DFT results

rSCAN run on MgCd2Zn3O6 (P3m1), Ag substituting for Zn (site 2 of 3), 1 in 9 (remark: doubtful: the moment doesn't fit the electron count, so bands are partly filled on this k-mesh) finished: calculated energy gap between occupied and unoccupied states = 0.000 eV
PW91 run on KNaI2 (R-3m, #166), (11-20) facet, film 4.7 angstroms in thickness finished: ionization potential = 5.4 eV
PBEsol run on W3Ag2 (Fmmm, #69), (010) facet, film 6.7 angstroms in thickness finished: calculated energy gap = 0.0 eV
SevenNet-0 (machine-learned potential) run on CoCu (P63/mmc, #194) finished: frequency of the lowest Γ-point optical mode (negative values denote imaginary frequencies) = 71.28 1/cm
PBE run on hausmannite (Mn3O4) (remark: not the ground state) finished: highest spin magnetic moment among all atomic sites = 3.781 μ_B [experimental value: ordered moment = 3.17 μB (hausmannite, for Mn, 29 K, octahedral B' site)]
PBEsol run on LiAgTe (F-43m, #216), (110) facet, film 11.5 angstroms in thickness finished: E_vac − E_CBM = 3.2 eV
optB86b-vdW run on rock-salt RbH (Fm-3m, #225) finished: cell volume per atom = 26 Å³/atom [experimental value: volume = 27.35 Å³/atom (298 K, diffraction)]
PBEsol+D3(BJ) run on CaZn3O4 (Amm2, #38), (010) facet, film 3.9 angstroms in thickness finished: WF = 5.6 eV